{"formula": "La3Fe2Si2Se", "sg": "I4/mmm, #139", "xc": "DFT-r2SCAN", "largest atom-resolved magnetic moment [Bohr magnetons]": 2.45, "magnetic polarization J [T]": 0.00, "magnitude of the spin polarization at the Fermi level [%]": 0.0, "ferromagnetic stabilization energy relative to the lowest competing magnetic order [meV per magnetic atom]": -131}
{"formula": "intermetallic HfIrPt", "sg": "Pnma, #62", "case": "(013) surface plane", "xc": "DFT-r2SCAN", "vacuum work function [eV]": 4.7}
{"formula": "K4NaAlS4", "sg": "I222", "xc": "r2SCAN+U ΔSCF, scaled to measurement", "est. lowest Eu(II) 4f-to-5d transition energy in absorption [eV]": 2.25}
{"formula": "CrVO5", "sg": "Cm", "xc": "r2SCAN+U", "density ρ [g/cc]": 3.34}
{"formula": "B2 LuIr", "case": "(111) surface plane", "xc": "DFT-r2SCAN", "surface energy γ [J/m²]": 2.0}
{"formula": "cesium tungsten oxide (Cs2W2O7)", "sg": "C2/c, #15", "xc": "DFT-r2SCAN", "formation energy from the elements [eV atom⁻¹]": -2.3}
{"formula": "AlSbO4", "sg": "Cmmm, #65", "xc": "DFT-HSE06", "calculated electronic band gap [eV]": 3.5}
{"formula": "Cr2IBrCl2", "sg": "Pm, #6", "xc": "r2SCAN+rVV10", "calculated smallest direct band-gap energy E_g,dir [eV]": 0.97}
{"formula": "tetragonal CsPb2Cl5", "xc": "DFT-HSE06", "calculated electronic band gap [eV]": 4.8, "measured": "optical gap 4.27 eV (tetragonal layered, optical absorption)"}
{"formula": "NdZnON", "sg": "P6_3mc, #186", "xc": "r2SCAN, with faces that a learned potential relaxed and DFT didn't", "E_form of a 5 nm particle from MLFF-relaxed slabs not re-relaxed in DFT [eV atom⁻¹]": -1.462}
{"formula": "Si: the Si(001) surface with 1 C, 2 O and 3 H added, structure dee4b5", "xc": "PBEsol", "E − E_initial [eV]": 0.05}
{"formula": "intermetallic Ba2PdAg", "sg": "Fm-3m, #225", "case": "(331) surface plane", "xc": "DFT-r2SCAN", "vacuum work function [eV]": 2.3}
{"formula": "Ni2Ta9S6", "sg": "P-62m", "xc": "DFT-r2SCAN", "magnetic moment [Bohr magnetons per atom]": 0.0}
{"formula": "intermetallic MgHg2", "sg": "I4/mmm, #139", "xc": "DFT-PBEsol", "V/N [Å³/atom]": 21, "measured": "volume 21.60 Å³/atom (diffraction)"}
{"formula": "cubic perovskite KTaO3", "xc": "r2SCAN+rVV10", "V/N [Å³/atom]": 13, "measured": "volume 12.69 Å³/atom (298 K, diffraction)"}
{"formula": "HfO2: the (−111) surface of monoclinic HfO2 with 3 F and 3 H added, structure 2c4268", "xc": "PBEsol", "E − E_initial [eV]": -1.59}
{"formula": "AuOF", "sg": "R-3, #148", "xc": "r2SCAN+D4", "density ρ [g/cc]": 8.68, "energy above the lowest-energy combination of other phases [meV/atom]": -33}
{"formula": "α-LiGaO2", "sg": "R-3m", "xc": "DFT-HSE06", "calculated smallest direct band-gap energy E_g,dir [eV]": 6.12, "measured": "LiGaO2 (Pna21): band gap 5.6 eV (powder, optical band gap)"}
{"formula": "SiC: 4H-SiC with 2 Al, 1 C and 1 N added, and 2 Si removed, in charge state −2, structure 21e48a", "xc": "PBEsol", "E − E_initial [eV]": -4.79}
{"formula": "scheelite-type LiBiF4", "xc": "r2SCAN+rVV10", "calculated smallest direct band-gap energy E_g,dir [eV]": 5.60}
{"formula": "ScAsTe", "sg": "Cmcm, #63", "case": "(010) surface plane", "xc": "DFT-PBE", "surface energy γ [J/m²]": 0.0}
{"formula": "RbTl(IO3)2", "sg": "R3m, #160", "xc": "DFT-r2SCAN", "formation energy from the elements [eV atom⁻¹]": -0.8}
{"formula": "Te3I", "sg": "R-3m, #166", "xc": "r2SCAN+rVV10", "formation energy from the elements [eV atom⁻¹]": 0.1}
{"formula": "intermetallic Zr6Pd11", "sg": "C2/m, #12", "xc": "DFT-r2SCAN", "density ρ [g/cc]": 9.67, "energy above the lowest-energy combination of other phases [meV/atom]": 31, "cohesive energy [eV atom⁻¹]": 5.42, "electronic DOS g(E_F) [per eV per atom]": 0.44}